Simulation summary

MgY2Ag in P2_1/m / r²SCAN / density of electronic states g(E) within roughly 0.4 eV on either side of the Fermi level 0.851 states/eV per atom / energy relative to the ordered P4mm structure 0.195 meV per atom
Cs3NiO2 in P4_2/mnm / HSE06 / magnetic moment 0.17 Bohr magnetons per atom
A15 Cr3Si, (001) plane strained biaxially by +3% / PBEsol / V/N 11.7 Å^3/atom [observed: unstrained Cr3Si (Pm-3n): volume = 11.81 Å³/atom (diffraction)]
RuGa2Al6 in P-62m / HSE06 / heat of formation -0.27 eV atom⁻¹
C10H8Cl2CuI2N2 in P-1, ε = +1.5% along [100], all other strain components zero / HSEsol (remark: doubtful) / electron effective mass m* 2.78 m_0
Ca2IrNi3P4 in P-4m2, 4 GPa / PET-OMat-S (machine-learned potential) / V/N 14.5 Å^3/atom
Hg3Zn3Se5Te in P3m1 / LDA / V/N 25.5 Å^3/atom
Sr2Pd2Al in Fdd2, (001) plane strained biaxially by +1% / LDA / density of electronic states g(E) within roughly 0.2 eV on either side of the Fermi level 0.550 states/eV per atom
Re4Fe2PtNi3 in P4mm / LDA / density of electronic states g(E) within roughly 0.2 eV on either side of the Fermi level 1.096 states/eV per atom / spin polarisation near the Fermi level 9.29 % / maximum local spin moment 1.795 μ_B
C2H6Zn in P2_1/c / DD-r²SCANH / calculated minimum direct energy gap 7.109 eV
Na3ReH6 in Fm-3m / SCAN+rVV10 / calculated energy band gap 0.00 eV
Ni2PtAl5 in Imm2 / BEEF-vdW / calculated energy band gap 0.00 eV
AlPd6Te in P4/mmm / r²SCAN-L / heat of formation -0.36 eV atom⁻¹
Ca2In3MnS8 in R-3m / LDA / magnetic moment 0.14 Bohr magnetons per atom
C2N2Se in Cmce / HSE06+D3 / V/N 21.3 Å^3/atom [observed: C2N2Se (Pbca): volume = 18.94 Å³/atom (200 K, diffraction)]
Pb2MgSn2Te5 in R-3m / r²SCAN / V/N 32.2 Å^3/atom
TaNb2Cr2N5 in Imm2 / TASK / magnetic moment 0.60 Bohr magnetons per atom
Au8InSn2 in C2/m, -2.25% biaxial strain in the (001) plane / PBEsol / density of electronic states g(E) within roughly 0.4 eV on either side of the Fermi level 0.343 states/eV per atom / strain energy per atom 2.730 meV per atom / mean biaxial stress (tension positive) -0.860 GPa
Cu2AgIn4 in R-3m / MACE-MPA-0 (machine-learned potential) (remark: without LO-TO splitting) / highest Γ-point phonon frequency 163 cm^-1
C4H8N2O4 in C2/m / HSE06+D3 / cell length a 8.013 angstrom / unit-cell parameter b 10.45 angstrom / volumetric mass density 1.479 g/cm3 / mean NN distance 1.125 angstrom / β angle of the conventional unit cell 110.1 ° / shortest center-to-vertex distance in the N coordination polyhedron 1.030 angstrom [observed: a = 8.205, b = 10.506, c = 4.146 Å (X-ray diffraction, on the paper's own axes)]
Mg2Sc2Co in I4/mmm, 2 GPa / PBEsol / density of electronic states g(E) within roughly 0.2 eV on either side of the Fermi level 0.574 states/eV per atom / spin polarisation near the Fermi level -0.11 % / magnetocrystalline anisotropy K per atom (K > 0 for an easy axis) 0.001 meV per atom / magnetocrystalline anisotropy constant K (K > 0 for an easy axis) 0.012 MJ/m³ / atomic orbital magnetic moment (most magnetic element) 0.032 μ_B
RhSn2 in I4/mcm, under biaxial strain of +2% in the (001) plane, other dimensions fixed / r²SCAN (remark: doubtful) / strain energy per atom 13.10 meV per atom
PdAuIn in I4mm, -2.25% uniaxial strain along [001] / PBEsol / V/N 17.2 Å^3/atom
La2ScAlSe6 in Fm-3m / PET-OMat-S (machine-learned potential) / V/N 25.4 Å^3/atom
Hf4Ru3Zn in P4/mmm, 4 GPa / PBEsol / V/N 16.4 Å^3/atom
L10-ordered FeAu / HSE06 / polycrystalline transverse sound velocity 1.195 km s⁻¹ / Debye temperature ΘD from the average sound velocity 161.3 K
Al8N2AsP3Sb2 in C2 / HSE06 / E_onset (α = 10 μm⁻¹) 2.567 eV / R(589 nm) 29.94 % / real refractive index (589 nm) 3.417 / absorption index k at 589 nm 0.008 / real refractive index (193 nm) 1.797 / absorption index k at 193 nm 2.591
In8As3Sb5 in C222, -2.4% [100] uniaxial strain / HSE06 / density of electronic states g(E) within roughly 0.4 eV on either side of the Fermi level 0.366 states/eV per atom
TiCoPtAl in Pmma / SevenNet-0 (machine-learned potential) / Voigt–Reuss–Hill shear modulus 50.20 GPa / Hill Young's modulus EH 137.1 GPa / ν_VRH 0.365 / isotropic aggregate VP 4.938 km s⁻¹ / polycrystalline transverse sound velocity 2.275 km s⁻¹ / Debye temperature ΘD from the average sound velocity 316.0 K
TiZr2C2 in Immm, +2% biaxial strain in the (001) plane / HSE06 / calculated energy band gap 0.00 eV
Y2Zr2Se7 in C2/m / optB88-vdW / calculated minimum direct energy gap 1.242 eV
Ba2NiAl in R3m, using the Ba2IrAl cell parameters / PBEsol / elastic constant C44 2.98 GPa